Computed values

FrCs3Br4 (space group Cmmm) (-0.75% biaxial strain in the (010) plane) was studied in PET-MAD-S 1.6+D3(BJ) (machine-learned potential), where its average volume per atom equals 47.9 A^3/atom.
SrCuGe (space group P6_3/mmc) was studied in BEEF-vdW, where its average volume per atom equals 24.4 A^3/atom.
Nb3W (space group Fm-3m) was studied in HSE06, where its average volume per atom equals 17.2 A^3/atom.
Within MS-PBEl, LuTlSSe (space group P-6m2) is found to have an average volume per atom of 26.8 A^3/atom.
zirconium disulfide (ZrS2) (space group Pbca) was studied in PBEsol, where its average volume per atom equals 19.3 A^3/atom.
SrNi2Al9 (space group P6/mmm) was studied in rMS-RPBEl, where its average volume per atom equals 17.9 A^3/atom.
InGa6P7 (space group R3m) ((0001) in-plane biaxial strain of -1%) was studied in GFN1-xTB (tight binding), where its average volume per atom equals 22.5 A^3/atom.
Within PET-OMAD-S (machine-learned potential), NaLi2Nb3O6 (space group Cm) is found to have an average volume per atom of 10.1 A^3/atom.
VCo3S4 (space group P-43m) was studied in PBEsol, where its average volume per atom equals 16.1 A^3/atom.
Within LAK, Ga2AlNSb2 (space group P3m1) is found to have an average volume per atom of 24.4 A^3/atom.
Within r2SCAN, AlZr3 (space group Pmm2) is found to have an average volume per atom of 21.5 A^3/atom. In the lab, AlZr3 (Pm-3m) shows a volume of 21.18 Å³/atom (diffraction).
ScTiZr6Cu4 (space group I4mm) was studied in PET-MAD-S 1.6 (machine-learned potential), where its average volume per atom equals 18.7 A^3/atom.
Y2Zn6Ga (space group P-3m1) was studied in PBEsol, where its average volume per atom equals 17.3 A^3/atom.
Within PBEsol, In4B3Sb3As4 (space group R3m) is found to have an average volume per atom of 22.6 A^3/atom.
Within PBEsol, Ga2Al2Bi3Sb (space group C2) is found to have an average volume per atom of 31.1 A^3/atom.
monoclinic Ba2BiTaO6 was studied in PBEsol, where its average volume per atom equals 15.5 A^3/atom.
Within PBEsol, CoCu2In2 (space group P3m1) (at 16 GPa) is found to have an average volume per atom of 14.2 A^3/atom.
La3Y2Si2O12 (space group C2/m) was studied in PBEsol, where its average volume per atom equals 13.2 A^3/atom.
Within LDA, Rb2LiYBr6 elpasolite (space group Fm-3m) is found to have an average volume per atom of 29.9 A^3/atom.
Within PBEsol, KRbIn2As2O (space group Cm) is found to have an average volume per atom of 26.3 A^3/atom.
ordered NbAs0.5P0.5 (space group Imm2) was studied in r2SCAN, where its average volume per atom equals 16.8 A^3/atom.
Within WC, Sr2NiZnN (space group P4/mmm) is found to have an average volume per atom of 19.9 A^3/atom.
Within HSE06, W2Ga (space group Fmmm) is found to have an average volume per atom of 15.4 A^3/atom.
BaSrLuAsO6 (space group F-43m) was studied in r2SCAN, where its average volume per atom equals 13.1 A^3/atom.
MgHfZnGa (space group Pmmm) was studied in SCAN+rVV10, where its average volume per atom equals 16.9 A^3/atom.
Within PET-OMat-S (machine-learned potential), BeZn3S4 (space group R3m) (uniaxially strained by +0.8% along [1-100]) is found to have an average volume per atom of 18.8 A^3/atom.
Within r2SCAN, NbMoRu (space group P4/nmm) is found to have an average volume per atom of 15.9 A^3/atom.
Within r2SCAN+SOC, V6CN2 (space group P-31m) is found to have an average volume per atom of 10.5 A^3/atom.
Within r2SCAN, In3BN3P (space group P3m1) is found to have an average volume per atom of 14.8 A^3/atom.
Within PBEsol, InGaAlN3 (space group P3m1) (pressurized to 5 GPa) is found to have an average volume per atom of 12.0 A^3/atom.
Within MACE-MPA-0 (machine-learned potential), ordered Mg0.25Cd0.25Zn0.5S (space group Cm) is found to have an average volume per atom of 22.3 A^3/atom.
Ta3Ga (space group Pm-3n) was studied in PET-OMAD-S (machine-learned potential), where its average volume per atom equals 16.8 A^3/atom.